DFT results

BaBe2ZnB2O6F2 (space group P-3); HSE; lattice parameter along the a axis: 4.592 Å; cell parameter along the c axis: 7.794 Å [expt.: a = 4.6, c = 7.704 Å (293 K, X-ray diffraction)]